Calculated properties

compound; symmetry; case; method; average volume per atom [Å³ per atom]; experimental value
Li4N4SnTi; C2/m; -; MACE-MPA-0 (machine-learned potential); 9.7; -
L12 NiPt3; Pm-3m; -; r²SCAN+rVV10; 14.2; -
AgCl5K4; R-3m; -; LDA; 25.8; -
Ni2SnZr2; Cmmm; -; r²SCAN; 17.5; Ni2SnZr2 (P4/mbm): volume 17.05 Å³/atom (diffraction)
Li3PSe4; P-43m; -; SevenNet-0 (machine-learned potential); 31.4; -
In3Ga; Pm-3m; -; r²SCAN; 24.3; -
AgPN2; I-42d; at 16 GPa; LDA; 10.0; -
Ag2Ca; Imma; (010) plane strained biaxially by +1.5%; BEEF-vdW; 25.1; unstrained Ag2Ca (Imma): volume 23.05 Å³/atom (diffraction)